| formula | space group | case | functional | remark | result | measured |
|---|---|---|---|---|---|---|
| LiGaSSe | - | isolated sheet | DFT-PBEsol | - | theoretical smallest direct gap 1.044 eV | - |
| CsCdFeF6 | Imma, no. 74 | - | DFT (r2SCAN) | - | magnetic moment 0.00 μB/atom | - |
| TaWMo2Si8 | I-4m2, no. 119 | - | DFT-PBEsol | - | formation energy -0.53 eV/atom | - |
| MnZnZrO4 | P4322 | - | PBE+U | - | largest spin moment on one atom 4.580 μB | - |
| CrFeO3 | R-3 | -2.4% uniaxial strain along [0001] | MACE-MPA-0 (machine-learned potential) | - | energy relative to the unstrained cell 2.654 meV/atom; uniaxial stress, positive in tension -3.414 GPa | - |
| HfSi2O6 | C222, no. 21 | - | DFT-PBEsol | - | formation energy -2.89 eV/atom | - |
| B6N5P | R32, no. 155 | - | rVV10 | - | electron effective mass 0.71 m_e | - |
| beta-GaSe | P6_3/mmc, no. 194 | under 1.5 GPa pressure | GW (G0W0 from PBE) | - | theoretical smallest direct gap 1.834 eV | GaSe (P63/mmc) at ambient pressure: smallest direct gap = 1.97 eV (powder, diffuse reflectance) |
| 2H-AgGaO2 | - | - | SCAN | doubtful: it includes the strain energy of another functional's geometry | energy relative to the I-42d structure -113.8 meV/atom | - |
| TaAsCl | R3m, no. 160 | under 1 GPa pressure | PBE+D3(BJ) | - | volume 18.9 Å³/atom | - |
| Fe3Ni | Pm-3m, no. 221 | using the Fe3Pt cell parameters | DFT-PBEsol | doubtful | magnetic moment 2.11 μB/atom | - |
| GeSe | - | isolated sheet, under an in-plane biaxial strain of +1.6% | DFT-PBE | - | hole mass (harmonic mean over directions) 0.167 m_e | - |
| ScAlN2 | R-3m, no. 166 | - | B3LYP | - | theoretical band gap 2.39 eV | - |
| Ca3GaN3 | P4/mmm, no. 123 | - | DFT (r2SCAN) | - | density of states within about 0.2 eV of the Fermi level 0.220 states/eV per atom | - |
| GeSi2C2 | R3m, no. 160 | under 1.5 GPa pressure | DFT (LDA) | - | density of states within about 0.2 eV of the Fermi level 0.223 states/eV per atom | - |
| MgZnO2 | Cm | - | DFT-PBE | - | energy relative to the C2/m order 0.501 meV/atom | - |
| SnSi5C6 | P3m1, no. 156 | under 6 GPa pressure | PET-OMat-S (machine-learned potential) | without LO-TO splitting | highest zone-center phonon 935 cm-1 | - |
| B2NAs | R3m, no. 160 | - | GFN1-xTB (tight binding) | doubtful: so small a gap may close between the k-points | theoretical band gap 0.08 eV | - |
| cubic perovskite KTaO3 | - | uniaxially strained by -4.5% along [111], zero transverse strain | DFT (r2SCAN) | - | energy relative to the unstrained cell 30.07 meV/atom; uniaxial stress, positive in tension -17.41 GPa | - |
| La2O2S | P-3m1, no. 164 | using the Ho2O2S cell parameters | DFT-PBEsol | without LO-TO splitting | highest zone-center phonon 476 cm-1 | - |
| ReTeMoO9 | Amm2, no. 38 | - | DFT-PBE | doubtful | density of states within about 0.4 eV of the Fermi level 0.064 states/eV per atom | - |
| Pd2Fe3 | I4/mmm, no. 139 | - | DFT-PBE | - | density of states within about 0.2 eV of the Fermi level 0.691 states/eV per atom; spin polarisation near the Fermi level -52.96 %; largest spin moment on one atom 2.866 μB | - |
| Rb3PBr6 | Fm-3m, no. 225 | under 1 GPa pressure | SevenNet-0 (machine-learned potential) | - | volume 37.2 Å³/atom | - |
| Cu5Co3 | P-6m2 | - | DFT-PBE | - | lattice constant a 4.049 Å; lattice constant c 7.115 Å; density 8.130 g/cm³; mean distance to the nearest neighbour 2.320 Å | - |